{"compound": "Cs2CuSbBr6", "space_group": "P3m1", "method": "HSEsol", "calculated least direct gap [eV]": 3.13, "density [g/cm³]": 4.21, "energy above competing phases [meV/atom]": 54}
{"compound": "GdRu6SnC2", "space_group": "Fm-3m", "method": "r2SCAN", "formation energy [eV per atom]": -0.06}
{"compound": "LaZn", "space_group": "Pnma", "method": "r2SCAN", "magnetic moment [μB per atom]": 0.00}
{"compound": "Hg2CmF7", "space_group": "Aem2", "method": "r2SCAN", "density [g/cm³]": 9.41, "energy above competing phases [meV/atom]": 44, "cohesive energy [eV/atom]": 3.72}
{"compound": "Bi2Sn2Se2S3", "space_group": "Pnma", "system": "treated as non-magnetic", "method": "r2SCAN+rVV10", "density [g/cm³]": 6.37, "cohesive energy [eV/atom]": 3.41}
{"compound": "FeCoPt2", "space_group": "P4/mmm", "method": "r2SCAN+rVV10", "largest atomic moment [μB]": 3.36, "magnetisation [T]": 1.29, "size of the spin polarisation at Fermi level [%]": 33, "lead of parallel spins over the best other order [meV per magnetic atom]": 20}
{"compound": "Rb5CuP2", "space_group": "R-3m", "method": "r2SCAN+rVV10", "magnetic moment [μB per atom]": 0.00}
{"compound": "CuFe5S8", "space_group": "C2", "method": "r2SCAN", "density [g/cm³]": 3.53, "energy above competing phases [meV/atom]": 47, "cohesive energy [eV/atom]": 4.12}
{"compound": "KGe (potassium germanide)", "space_group": "C2/c", "method": "r2SCAN", "volume [Å³ per atom]": 32.5, "experimental value": "KGe (P-43n): volume 32.65 Å³/atom (296 K, diffraction)"}
{"compound": "LaCdPO", "space_group": "P4/nmm", "method": "r2SCAN", "calculated least direct gap [eV]": 1.71}
{"compound": "Rb2NbSCl5", "space_group": "I4mm", "method": "r2SCANh", "calculated least direct gap [eV]": 2.89, "density [g/cm³]": 3.05, "energy above competing phases [meV/atom]": 0}
{"compound": "Cs5(O2)F5", "space_group": "Cmmm", "method": "HSE06+D3", "volume [Å³ per atom]": 25.9}
{"compound": "CaNiAl2", "space_group": "Cmcm", "system": "element: H", "method": "r2SCAN", "mean binding energy of H in the voids [eV per atom]": 0.34, "swelling on filling with H [%]": 0.7, "H atoms taken up per formula unit": 1, "energy above rivals once filled with H [meV per atom]": 117, "size of the change of volume for each H atom added [Å³]": 0.6}
{"compound": "SrGe(BO3)2", "space_group": "P2_1/c", "method": "PBE0", "calculated band gap [eV]": 7.17}
{"compound": "BaCrS2", "space_group": "P4/nmm", "method": "r2SCAN", "density [g/cm³]": 4.32, "energy above competing phases [meV/atom]": 14, "cohesive energy [eV/atom]": 4.52, "states at Fermi level [per eV per atom]": 0.09}
{"compound": "Ni6AlP2", "space_group": "P-62m", "method": "r2SCAN", "volume [Å³ per atom]": 11.2}
{"compound": "NaNbS2", "space_group": "P-6m2", "method": "r2SCAN+rVV10", "formation energy [eV per atom]": -1.43}
{"compound": "Rh5B2", "space_group": "C2/m", "method": "r2SCAN", "magnetic moment [μB per atom]": 0.14}
{"compound": "alpha-uranium disilicide", "method": "PBE", "volume [Å³ per atom]": 18.1, "experimental value": "volume 18.14 Å³/atom (diffraction)"}
{"compound": "BaFe4O7", "space_group": "P-31c", "method": "r2SCAN+U", "formation energy [eV per atom]": -1.99}
{"compound": "Cs4Mo2O7(O2)", "space_group": "Cm", "method": "r2SCAN+U", "calculated least direct gap [eV]": 2.35}
{"compound": "Na3Cu2V3F22", "space_group": "P-1", "method": "r2SCAN+U+rVV10", "formation energy [eV per atom]": -2.68}
{"compound": "Ba2(BO3)(NO3)", "space_group": "P2_1/m", "method": "r2SCAN", "volume [Å³ per atom]": 16.5}
{"compound": "CsRb2LiCl4", "space_group": "P4/mmm", "method": "HSE06", "calculated least direct gap [eV]": 6.40}
{"compound": "α-Sr3(PO4)2", "space_group": "R-3m", "method": "r2SCAN", "bulk modulus [GPa]": 96, "experimental value": "bulk modulus 89.5 GPa (powder, room-temperature synchrotron XRD in multianvil press to 20 GPa)"}
{"compound": "LiMnO2 (lithium manganese(III) oxide)", "space_group": "C2/c", "method": "r2SCAN+U", "calculated band gap [eV]": 1.51}
{"compound": "Cs3SbS3", "space_group": "P2_13", "method": "an optimally tuned hybrid (PBE-based)", "tuned share of exact exchange at short range [%]": 31.9, "spread of the Wannier function that it's tuned on [Å²]": 4.18}
{"compound": "P8S19", "space_group": "R3", "method": "r2SCAN+D4", "density [g/cm³]": 1.99, "energy above competing phases [meV/atom]": 9}
{"compound": "KB2O3F", "space_group": "P3", "method": "r2SCAN", "volume [Å³ per atom]": 11.6}
{"compound": "Ba2SbBr", "space_group": "Fm-3m", "method": "HSE06", "calculated least direct gap [eV]": 1.93}
{"compound": "AgPbOBr", "space_group": "P4/nmm", "method": "r2SCAN+rVV10", "density [g/cm³]": 6.46, "energy above competing phases [meV/atom]": 85, "cohesive energy [eV/atom]": 3.43}
{"compound": "BeAl2C2", "space_group": "Pnma", "method": "r2SCAN", "magnetic moment [μB per atom]": 0.00}